DFT results

Task: estimate the GGA-PBEsol result for CaCdF4 (space group R-3m).
Answer: a 3.814 Å, cell parameter along the c axis 18.77 Å, crystal density 4.813 g/cm³, average distance from each atom to its closest neighbor 2.337 Å and min. internuclear distance 2.335 Å

Task: estimate the PBE+D3(BJ) result for the (100) surface plane of SnGeO4 (space group P-421m) (4.6-Å-thick slab) (remark: doubtful: it includes the strain energy of another functional's geometry).
Answer: surface energy σ 1.12 J m-2

Q: What does GGA-PBEsol give for C_N in yttrium indium nitride YInN2 (space group R-3m) (1 out of 14)?
A: The total spin magnetic moment of the cell is 0.998 μ_B and the highest spin moment of any atom is 0.242 μ_B.

Task: estimate the SevenNet-0 (machine-learned potential) result for In_Ga (next to 3 As and 1 P) in GaAlPAs (space group P3m1) (1 out of 8).
Answer: substitutional energy 0.54 eV

Task: estimate the r²SCAN result for Li2AlInSe4 (space group I-4).
Answer: mean atomic volume 24.7 A^3/atom

Q: What does PBE0@PBE give for the (010) surface plane of HZO (space group Pmmn) (5.4-Å-thick slab)?
A: The calculated minimum direct energy gap is 5.039 eV.

Q: What does GGA-PBE give for AgCuAs2Te2 (space group Pmn21)?
A: The a is 4.308 Å, the b-axis lattice constant is 12.81 Å, the cell parameter along the c axis is 5.996 Å, the crystal density is 5.784 g/cm³, the average distance from each atom to its closest neighbor is 2.533 Å and the min. internuclear distance is 2.410 Å.

Q: What does PW91 give for the (11-20) surface plane of scandium indium aluminum nitride ScInAlN3 (space group P3m1) (9.4-Å-thick slab)?
A: The ionization potential is 4.38 eV.

Q: What does PBE+D3(BJ) give for a sheet of TaSnS2Se2 (space group P2/m) (2 layers)?
A: The cleavage energy E_cl is 0.43 J m-2.

Task: estimate the GGA-PBEsol result for Ge substituting for P (site 1 of 6) in TaNbP2 (space group Cm) (16.7% Ge) (remark: doubtful).
Answer: density of states N(E) averaged over approximately E_F ± 0.4 eV 0.350 states/eV per atom

Task: estimate the PET-OMat-S (machine-learned potential) result for the scandium vanadium boride ScVB2 (space group P21/m).
Answer: wavenumber of the lowest-lying optical phonon at the Brillouin zone centre (negative if imaginary) 185.2 cm-1

Q: What does LDA give for the (010) surface plane of yttrium tantalate (space group P2/c) (10.7-Å-thick slab)?
A: The surface energy σ is 0.95 J m-2.

In the lab, unstrained La2O3 (P-3m1) shows a band gap of 5.4 eV (single crystal, optical absorption edge).
Q: What does r2SCAN+D3(BJ)-ATM give for La2O3 (space group C2/m) (under -4.5% of biaxial strain in the (11-20) plane)?
A: The calculated largest gap near E_F is 3.945 eV and the calculated E_LUMO − E_HOMO is 3.945 eV.

Measurements on Ta2O5 (phase not stated) find a formation enthalpy of -488.8 kcal/mol (298 K, combustion calorimetry).
Task: estimate the GGA-PBE result for tantalum pentoxide (space group Cmmm) (remark: doubtful: it includes the strain energy of another functional's geometry).
Answer: formation energy per atom -2.97 eV atom⁻¹

Q: What does GGA-PBE give for Pd2Au3Sb2Si3 (space group P2/m)?
A: The calculated band gap is 0.00 eV.

When Ga0.5In0.5As (alloy) is measured, the band gap is 0.8 eV (polycrystal, 100 K, direct, n = 5e16 to 2.5e18 cm-3, photoconductivity).
Task: estimate the r2SCAN+D3(BJ) result for Cd_Ga in CuPt-ordered InGaAs2 (space group R3m) (1 out of 7).
Answer: calculated largest gap near E_F 0.321 eV and calculated E_LUMO − E_HOMO 0.000 eV

Q: What does r2SCAN+D3(BJ)-ATM give for HfTi3Si3Ge (space group Pm)?
A: The density of states N(E) averaged over approximately E_F ± 0.4 eV is 0.359 states/eV per atom.

Q: What does HSE06@PBE give for an atomically thin sheet of Sn2GeSSe5 (space group Cm) (2-layer) (remark: doubtful)?
A: The EA is 5.34 eV.

Task: estimate the GGA-PBE result for the (100) surface plane of FeB-type zirconium monosilicide (7.0-Å-thick slab).
Answer: density of states N(E) averaged over approximately E_F ± 0.2 eV 0.573 states/eV per atom

Task: estimate the GGA-PBE result for tin antimonide (space group I-4m2).
Answer: formation energy per atom 0.04 eV atom⁻¹

Q: What does GGA-PBE give for the (100) surface plane of tin dioxide (space group I4/m) (10.8-Å-thick slab)?
A: The average distance from each atom to its closest neighbor is 2.062 Å, the slab thickness between the outermost nuclei is 10.48 Å and the min. internuclear distance is 2.019 Å.

Task: estimate the r2SCAN+D3(BJ) result for a sheet of Pb3GeI8.
Answer: EA 3.72 eV

Q: What does GGA-PBEsol give for neutral V_C (next to 2 Hf and 4 Ta) in hafnium tantalum carbide HfTaC2 (space group P4/mmm) (32-atom simulation cell)?
A: The density of states N(E) averaged over approximately E_F ± 0.4 eV is 0.243 states/eV per atom.

In the lab, AlN (wurtzite, P63mc) shows an electron affinity of 1.9 eV (298 K).
Q: What does GGA-PBE give for the (001) surface of AlN (space group Fm-3m) (12.2 Å film)?
A: The EA is 1.46 eV.

Task: estimate the GGA-PBE result for GeSi2N4 (space group Imma).
Answer: calculated largest gap near E_F 1.851 eV and calculated E_LUMO − E_HOMO 1.851 eV

Q: What does GGA-PBE give for the (11-20) surface plane of cadmium mercury sulfide CdHg2S3 (space group P3m1) (8.3-Å-thick slab) (remark: doubtful: it includes the strain energy of another functional's geometry)?
A: The surface energy σ is 0.20 J m-2.

Q: What does r²SCAN give for B_C (site 1 of 3) in niobium ruthenium aluminum carbide Nb4RuAlC2 (space group P-3m1) (8.33% B doping)?
A: The density of states N(E) averaged over approximately E_F ± 0.4 eV is 0.473 states/eV per atom.

Q: What does GGA-PBE give for the (001) surface plane of intermetallic Ru2Al3 (space group I4/mmm) (7.1-Å-thick slab) (remark: doubtful: it includes the strain energy of another functional's geometry)?
A: The surface energy σ is 1.36 J m-2.

In the lab, undoped GaSe (P63/mmc) shows a band gap of 2.0 eV.
Task: estimate the PBE+D3(BJ) result for Ge_Ga in beta-gallium selenide (space group P63/mmc) ((0001)-oriented, in-plane biaxial strain of -0.8%, 1 of 16 sites doped).
Answer: calculated largest gap near E_F 0.205 eV

Task: estimate the vdW-DF-cx result for the (100) surface plane of potassium magnesium antimonide KMgSb (space group P4/nmm) (14.5-Å-thick slab).
Answer: ionization potential 3.35 eV

Experiment gives bulk In2Ge2O7 (C2/m) a band gap of 4.43 eV.
Q: What does GGA-PBEsol give for the (110) surface plane of monoclinic indium germanate (16.0-Å-thick slab)?
A: The calculated band gap is 1.45 eV.

Task: estimate the r2SCAN+rVV10 result for the (010) surface of MgCd2Te3 (space group Imm2) (6.9 Å film) (remark: doubtful: it includes the strain energy of another functional's geometry).
Answer: surface energy σ 0.39 J m-2